{"formula": "SrGaF5", "sg": "Immm", "xc": "HSE", "density ρ [g cm⁻³]": 3.731, "⟨d_NN⟩ [Å]": 1.956, "unit-cell edge length a [Å]": 3.946, "cell parameter along the b axis [Å]": 6.753, "cell parameter along the c axis [Å]": 8.428, "average Ga-site bond length (6 nearest neighbors) [Å]": 1.909}
{"formula": "Pt8Al", "sg": "I4/mmm, no. 139", "xc": "SevenNet-0 (machine-learned potential)", "second-order elastic constant C44 [GPa]": 52.59, "polycrystalline Poisson's ratio ν (Hill average)": 0.423, "longitudinal acoustic velocity (polycrystalline average) [km s⁻¹]": 3.694, "transverse acoustic velocity v_T in polycrystalline form [km s⁻¹]": 1.348, "Debye temperature derived from elastic moduli [K]": 182.6}
{"formula": "AgCu4NiBi2", "sg": "Pm, no. 6", "xc": "r²SCAN", "D(E) averaged from about 0.2 eV below to about 0.2 eV above E_F [states/eV per atom]": 0.372}
{"formula": "ordered NiGe0.25Si0.75", "sg": "P4mm, no. 99", "xc": "r²SCAN", "D(E) averaged from about 0.2 eV below to about 0.2 eV above E_F [states/eV per atom]": 0.282}
{"formula": "ordered AlAs0.8Sb0.2", "sg": "Imm2, no. 44", "case": "+2.4% biaxial strain in the (001) plane", "xc": "PET-MAD-S 1.6 (machine-learned potential)", "E_strain [meV atom⁻¹]": 8.218, "average in-plane stress (tensile positive) [GPa]": 2.220}
{"formula": "HfRuCl6", "sg": "P-31m", "xc": "rev-vdW-DF2", "remark": "doubtful", "electron band mass [mₑ]": 1.89}
{"formula": "Ca4N2HBr", "sg": "R-3m, no. 166", "xc": "r²SCAN", "unit-cell edge length a [Å]": 3.645, "cell parameter along the c axis [Å]": 38.05, "density ρ [g cm⁻³]": 3.063, "⟨d_NN⟩ [Å]": 2.545}
{"formula": "LaPd2Sb", "sg": "Fm-3m, no. 225", "xc": "MACE-MPA-0 (machine-learned potential)", "wavenumber of the lowest-lying optical phonon at the Brillouin zone centre (negative if imaginary) [cm^-1]": 30.50}
{"formula": "D022 VPt3", "sg": "I4/mmm", "xc": "r²SCAN", "formation energy per atom [eV atom⁻¹]": -0.51, "experimental value": "formation enthalpy = -110 kJ/mol (direct synthesis calorimetry at 1473 K)"}
{"formula": "pentlandite-type Co9Se8", "xc": "PBEsol+DMFT", "highest long-lived on-site d-electron moment in the paramagnetic (PM) phase [μB]": 0.180, "maximum instantaneous local moment of a d shell [μB]": 1.459, "quasiparticle mass enhancement": 1.496}
{"formula": "ZrFeRh4", "sg": "F-43m", "xc": "PBEsol+DMFT", "highest long-lived on-site d-electron moment in the paramagnetic (PM) phase [μB]": 2.906, "maximum instantaneous local moment of a d shell [μB]": 2.995}
{"formula": "SiO2", "sg": "P21/c, no. 14", "case": "-3% biaxial strain in the (001) plane", "xc": "GGA-PBEsol", "longest Si bond length in the first coordination shell [Å]": 1.627, "strain perpendicular to the (001) plane [%]": 0.746}
{"formula": "BaHfAsPO8", "sg": "Cm, no. 8", "case": "+0.8% biaxial strain in the (100) plane", "xc": "HSE", "cell volume per atom [Å³ per atom]": 15.7}
{"formula": "C12H12Br2Cl2CuN2", "sg": "P-1, no. 2", "case": "-1.5% biaxial strain in the (001) plane", "xc": "PBEsol+DMFT", "highest long-lived on-site d-electron moment in the paramagnetic (PM) phase [μB]": 0.211, "maximum instantaneous local moment of a d shell [μB]": 0.494}
{"formula": "MgHg2S3", "sg": "Cc, no. 9", "case": "+2.4% uniaxial strain along [010]", "xc": "r²SCAN", "E_strain [meV atom⁻¹]": 2.073, "axial stress under uniaxial loading (tensile positive) [GPa]": 1.150}
{"formula": "MnPd5", "sg": "Amm2, no. 38", "xc": "GGA-PBEsol", "magnetic moment per atom [μ_B/atom]": 0.85}
{"formula": "CuMg5", "sg": "P4/mmm, no. 123", "xc": "r²SCAN", "remark": "doubtful", "D(E) averaged from about 0.2 eV below to about 0.2 eV above E_F [states/eV per atom]": 0.334}
{"formula": "C22H24S2", "sg": "P-1, no. 2", "xc": "SOGGA", "remark": "doubtful", "hole effective mass (harmonic mean over directions) [mₑ]": 4.462}
{"formula": "MnRh4CuGa2", "sg": "P4/mmm, no. 123", "xc": "PET-OMat-S (machine-learned potential)", "remark": "without LO-TO splitting", "highest phonon wavenumber at q = 0 (without LO–TO splitting) [cm^-1]": 250}
{"formula": "SrMg2Te3", "sg": "P-3m1", "xc": "WC", "hole effective mass (harmonic mean over directions) [mₑ]": 0.285}
{"formula": "MgVF6", "sg": "C2/m, no. 12", "case": "-2% biaxial strain in the (100) plane", "xc": "r²SCAN", "maximum local spin moment [μB]": 0.842, "E_strain [meV atom⁻¹]": 3.303, "average in-plane stress (tensile positive) [GPa]": -2.119}
{"formula": "Al5GaPBi2Sb3", "sg": "Cm", "xc": "SG4", "cell volume per atom [Å³ per atom]": 28.1}
{"formula": "ZnAl2SnO6", "sg": "R3, no. 146", "case": "R3 order with 77% unlike pairs", "xc": "r²SCAN", "electron band mass [mₑ]": 0.34}
{"formula": "Ir2CoPdSi2", "sg": "P3m1, no. 156", "case": "-1% biaxial strain in the (0001) plane", "xc": "SOGGA", "magnetic moment per atom [μ_B/atom]": 0.12}